{"compound": "1T-TaS2", "space_group": "P-3m1", "method": "r²SCAN+D3(BJ)", "formation enthalpy [eV atom⁻¹]": -1.2, "observed": "TaS2 (P63/mmc): formation enthalpy = -354 kJ/mol (powder, Kubaschewski's thermochemical tables)"}
{"compound": "C2Ge2Ta3Ti", "space_group": "#156", "method": "PET-OMat-S (machine-learned potential)", "formation enthalpy [eV atom⁻¹]": -0.6}
{"compound": "Ti2Nb2WRu3", "space_group": "P4mm", "method": "HSE06", "formation enthalpy [eV atom⁻¹]": -0.5}
{"compound": "HfAu4Hg", "space_group": "C2/m", "method": "r²SCAN", "remark": "doubtful: it relaxed to a cell whose proportions differ from the given one's by over 8%", "formation enthalpy [eV atom⁻¹]": -0.3}
{"compound": "Al3Ge2PbSr3Zn6", "space_group": "#42", "method": "r²SCAN", "formation enthalpy [eV atom⁻¹]": -0.4}
{"compound": "BEuPd3", "space_group": "#221", "method": "PET-OMat-S (machine-learned potential)", "formation enthalpy [eV atom⁻¹]": -0.5}
{"compound": "Ga2GeO6Zn", "space_group": "#146", "method": "SevenNet-l3i5+D3(BJ) (machine-learned potential)", "formation enthalpy [eV atom⁻¹]": -1.8}
{"compound": "Hg3Ni2Zr", "space_group": "#191", "method": "PET-OMat-S (machine-learned potential)", "formation enthalpy [eV atom⁻¹]": 0.3}
{"compound": "HgSSeZn", "space_group": "#156", "method": "MS-B86bl", "formation enthalpy [eV atom⁻¹]": -0.4}
{"compound": "Cd3SbI3", "space_group": "Pm", "method": "MACE-MPA-0 (machine-learned potential)", "formation enthalpy [eV atom⁻¹]": -0.5}
{"compound": "Ir3MoPt2", "space_group": "#12", "method": "MACE-MPA-0 (machine-learned potential)", "formation enthalpy [eV atom⁻¹]": -0.1}
{"compound": "C4HfSi2Ti", "space_group": "#156", "method": "PET-OMat-S (machine-learned potential)", "formation enthalpy [eV atom⁻¹]": -0.1}
{"compound": "NiPdSrZn5", "space_group": "#44", "method": "r²SCAN", "formation enthalpy [eV atom⁻¹]": -0.3}
{"compound": "BaBi2S6", "space_group": "#162", "method": "HSE06", "remark": "doubtful: it includes the strain energy of another functional's geometry", "formation enthalpy [eV atom⁻¹]": -0.3}
{"compound": "AsBiGa2Ge2Sr4", "space_group": "#6", "method": "WC", "remark": "doubtful: it includes the strain energy of another functional's geometry", "formation enthalpy [eV atom⁻¹]": -0.7}
{"compound": "Ti3HfO", "space_group": "Pm-3m", "method": "LDA", "formation enthalpy [eV atom⁻¹]": -1.3}
{"compound": "AlO6ScZn3", "space_group": "#160", "method": "LDA", "remark": "doubtful: it includes the strain energy of another functional's geometry", "formation enthalpy [eV atom⁻¹]": -2.6}
{"compound": "AsCuGe2HgP3", "space_group": "#1", "method": "r²SCAN", "formation enthalpy [eV atom⁻¹]": 0.0}
{"compound": "CuIr3Zn4", "space_group": "#63", "method": "SevenNet-0 (machine-learned potential)", "formation enthalpy [eV atom⁻¹]": -0.2}
{"compound": "C4Ga4LiNa3", "space_group": "#187", "method": "AM05", "remark": "doubtful: it includes the strain energy of another functional's geometry", "formation enthalpy [eV atom⁻¹]": 0.4}
{"compound": "ordered ZnS0.5Se0.5", "space_group": "#141", "method": "PBEsol", "formation enthalpy [eV atom⁻¹]": -0.5}
{"compound": "Ag3In2Sn3", "space_group": "#166", "method": "r²SCAN+rVV10", "formation enthalpy [eV atom⁻¹]": 0.1}
{"compound": "TiZr2C2", "space_group": "Immm", "method": "RPA@r²SCAN", "formation enthalpy [eV atom⁻¹]": -0.8}
{"compound": "Sr2ZrTiO6", "space_group": "Fm-3m", "method": "PBEsol", "formation enthalpy [eV atom⁻¹]": -3.3}
{"compound": "In8N7Sb", "space_group": "P-4m2", "method": "PET-OMAD-S (machine-learned potential)", "formation enthalpy [eV atom⁻¹]": 0.1}
{"compound": "In3Sc4Se", "space_group": "#65", "method": "PET-OMAD-S (machine-learned potential)", "formation enthalpy [eV atom⁻¹]": -0.6}
{"compound": "O5PV", "space_group": "#129", "system": "initial structure: P4/nmm", "method": "BEEF-vdW", "formation enthalpy [eV atom⁻¹]": -2.3, "observed": "O5PV (phase not stated): formation enthalpy = -1658.5 kJ/mol, or -2.4556 eV/atom (298 K)"}
{"compound": "Ag2CoCu3", "space_group": "#156", "method": "PBEsol", "formation enthalpy [eV atom⁻¹]": 0.2}
{"compound": "ordered InSe0.5S0.5", "space_group": "#11", "method": "r²SCAN", "remark": "doubtful: it includes the strain energy of another functional's geometry", "formation enthalpy [eV atom⁻¹]": -0.7}
{"compound": "L21 InNi2U", "method": "r²SCAN", "formation enthalpy [eV atom⁻¹]": -0.1}
{"compound": "LiS3Ta", "space_group": "#161", "method": "PBEsol", "formation enthalpy [eV atom⁻¹]": -1.0}
{"compound": "In13C2", "space_group": "R-3m", "method": "r²SCAN", "formation enthalpy [eV atom⁻¹]": 0.3}